First-principles data

Compound, Symmetry, Functional, Remark, Result, observed
VTiLiO4, "Pmc2_1, #26", r²SCAN, -, max. atomic moment 1.44 Bohr magnetons; saturation magnetic polarisation Js 0.33 T; energy gain of the FM state over the most stable alternative spin configuration 3 meV per magnetic atom, -
lead nickelate, "Pnma, #62", r²SCAN, -, max. atomic moment 1.53 Bohr magnetons; saturation magnetic polarisation Js 0.00 T; absolute spin polarisation at the Fermi level 0.0 %; energy gain of the FM state over the most stable alternative spin configuration -83 meV per magnetic atom, -
Be4Mn2As2Te3, "I-4m2, #119", r2SCAN+rVV10, -, max. atomic moment 3.86 Bohr magnetons; saturation magnetic polarisation Js 0.00 T; energy gain of the FM state over the most stable alternative spin configuration -475 meV per magnetic atom, -
VCr2S4, "C2/m, #12", r2SCAN+rVV10, -, max. atomic moment 2.59 Bohr magnetons; saturation magnetic polarisation Js 0.00 T; energy gain of the FM state over the most stable alternative spin configuration -154 meV per magnetic atom, -
CrMnBr4, "Fdd2, #43", r2SCAN+U+rVV10, -, max. atomic moment 4.54 Bohr magnetons; saturation magnetic polarisation Js 0.29 T; energy gain of the FM state over the most stable alternative spin configuration -8.6 meV per magnetic atom, -
Mn15Ba14GeO35, "F23, #196", r2SCAN+U, the magnetic order is undecided, max. atomic moment 3.97 Bohr magnetons; saturation magnetic polarisation Js 0.14 T; energy gain of the FM state over the most stable alternative spin configuration -86 meV per magnetic atom, -
perovskite KCoF3, Pm-3m, r²SCAN, -, max. atomic moment 2.58 Bohr magnetons; saturation magnetic polarisation Js 0.00 T, "ordered moment = 3.33 μB (powder, for Co, neutron diffraction)"
U2Os3Si, P63/mmc, r²SCAN, the magnetic order is undecided, max. atomic moment 1.30 Bohr magnetons; saturation magnetic polarisation Js 0.30 T; absolute spin polarisation at the Fermi level 32 %; energy gain of the FM state over the most stable alternative spin configuration 4 meV per magnetic atom, -
KFe4O7, P312, r²SCAN, -, max. atomic moment 3.56 Bohr magnetons; saturation magnetic polarisation Js 0.00 T; absolute spin polarisation at the Fermi level 0.0 %; energy gain of the FM state over the most stable alternative spin configuration -412.5 meV per magnetic atom, -
SnLi7, "Im-3m, #229", r²SCAN, -, max. atomic moment 0.07 Bohr magnetons; saturation magnetic polarisation Js 0.07 T; absolute spin polarisation at the Fermi level 13 %; energy gain of the FM state over the most stable alternative spin configuration 1 meV per magnetic atom, -
chromium orthovanadate, "I4_1md, #109", r2SCAN+U+rVV10, -, max. atomic moment 2.29 Bohr magnetons; saturation magnetic polarisation Js 0.60 T; energy gain of the FM state over the most stable alternative spin configuration 20 meV per magnetic atom, "CrVO4 (CrVO4 type, Cmcm): ordered moment = 2.1 μB (for Cr, neutron diffraction)"
Cr3LiCs2F10, "P-1, #2", r2SCAN+U, the magnetic order is undecided, max. atomic moment 3.08 Bohr magnetons; saturation magnetic polarisation Js 0.51 T; energy gain of the FM state over the most stable alternative spin configuration 0.1 meV per magnetic atom, -
Cs2Tc3FeAs4, P4/nmm, r²SCAN, -, max. atomic moment 2.82 Bohr magnetons; saturation magnetic polarisation Js 0.00 T; absolute spin polarisation at the Fermi level 0.0 %; energy gain of the FM state over the most stable alternative spin configuration -235 meV per magnetic atom, -
Na3GdO4, "P6_3/mmc, #194", r²SCAN, -, max. atomic moment 6.87 Bohr magnetons; saturation magnetic polarisation Js 0.00 T; energy gain of the FM state over the most stable alternative spin configuration -5 meV per magnetic atom, -
BaTaN2, P4/nmm, r²SCAN, -, max. atomic moment 0.09 Bohr magnetons; saturation magnetic polarisation Js 0.07 T; absolute spin polarisation at the Fermi level 35 %; energy gain of the FM state over the most stable alternative spin configuration 5 meV per magnetic atom, -
Fe2Mn2O5, "C2/m, #12", r²SCAN, -, max. atomic moment 3.91 Bohr magnetons; energy gain of the FM state over the most stable alternative spin configuration -273 meV per magnetic atom, -
strontium ferrate(IV), "R-3m, #166", r2SCAN+U, -, max. atomic moment 3.61 Bohr magnetons; saturation magnetic polarisation Js 0.49 T; absolute spin polarisation at the Fermi level 100 %; energy gain of the FM state over the most stable alternative spin configuration -17 meV per magnetic atom, "SrFeO3 (Pm-3m): saturation moment per atom = 0.7 μB (in a saturating field, 4 K, pulsed-field magnetization along [111]); SrFeO3 (perovskite, Pm-3m): ordered moment = 2.7 μB (for Fe, 77 K, helical spin structure)"
LaMnO4, I41/a, GGA-PBE, -, max. atomic moment 1.36 Bohr magnetons; saturation magnetic polarisation Js 0.00 T; energy gain of the FM state over the most stable alternative spin configuration -7 meV per magnetic atom, -
cobalt orthogermanate, "Fd-3m, #227", HSE, -, max. atomic moment 2.63 Bohr magnetons; saturation magnetic polarisation Js 0.97 T, "ordered moment = 3 μB (spinel, slightly tetragonal below the Neel temperature, for Co)"
Cs2NiCoO4, C2, r2SCAN+U, -, max. atomic moment 2.95 Bohr magnetons; saturation magnetic polarisation Js 0.24 T; energy gain of the FM state over the most stable alternative spin configuration -161 meV per magnetic atom, -
Ti3Na5O8, "F222, #22", r2SCAN+U, the magnetic order is undecided, max. atomic moment 0.35 Bohr magnetons; saturation magnetic polarisation Js 0.07 T; energy gain of the FM state over the most stable alternative spin configuration 0.0 meV per magnetic atom, -
Be4CoSc, "Cmmm, #65", r²SCAN, -, max. atomic moment 1.19 Bohr magnetons; saturation magnetic polarisation Js 0.16 T; absolute spin polarisation at the Fermi level 10 %; energy gain of the FM state over the most stable alternative spin configuration 8 meV per magnetic atom, -
La5Sb3As, "P6_3/mcm, #193", r²SCAN, -, max. atomic moment 0.39 Bohr magnetons; saturation magnetic polarisation Js 0.10 T; absolute spin polarisation at the Fermi level 8 %; energy gain of the FM state over the most stable alternative spin configuration 15 meV per magnetic atom, -
Zn2Fe2S5, P1, r²SCAN, -, max. atomic moment 3.53 Bohr magnetons; saturation magnetic polarisation Js 0.00 T; energy gain of the FM state over the most stable alternative spin configuration -317 meV per magnetic atom, -
Ga2EuH8, "I-4, #82", r²SCAN, -, max. atomic moment 6.70 Bohr magnetons; saturation magnetic polarisation Js 0.59 T; energy gain of the FM state over the most stable alternative spin configuration 1 meV per magnetic atom, -
VRb3Cl6, "R-3m, #166", r2SCAN+U, -, max. atomic moment 1.76 Bohr magnetons; saturation magnetic polarisation Js 0.00 T; energy gain of the FM state over the most stable alternative spin configuration 0.0 meV per magnetic atom, -
NbEuN2, "R-3m, #166", GGA-PBE, -, max. atomic moment 6.35 Bohr magnetons; saturation magnetic polarisation Js 0.00 T; absolute spin polarisation at the Fermi level 0.0 %; energy gain of the FM state over the most stable alternative spin configuration -5 meV per magnetic atom, -
MgMn3AsCl5, P21/m, r2SCAN+U+rVV10, -, max. atomic moment 4.45 Bohr magnetons; saturation magnetic polarisation Js 0.00 T; energy gain of the FM state over the most stable alternative spin configuration -65 meV per magnetic atom, -
TcMoCl7, "C2/m, #12", r2SCAN+rVV10, -, max. atomic moment 1.87 Bohr magnetons; saturation magnetic polarisation Js 0.00 T, -
MnFeCl4, P21212, r2SCAN+U, -, max. atomic moment 4.49 Bohr magnetons; saturation magnetic polarisation Js 0.00 T; energy gain of the FM state over the most stable alternative spin configuration -30 meV per magnetic atom, -
Fe4Rb3F13, "I4/mmm, #139", r²SCAN, -, max. atomic moment 3.62 Bohr magnetons; saturation magnetic polarisation Js 0.00 T; absolute spin polarisation at the Fermi level 0.0 %, -
W4FeN6, "P-3m1, #164", r²SCAN, the magnetic order is undecided, max. atomic moment 3.25 Bohr magnetons; saturation magnetic polarisation Js 0.00 T; absolute spin polarisation at the Fermi level 0.0 %, -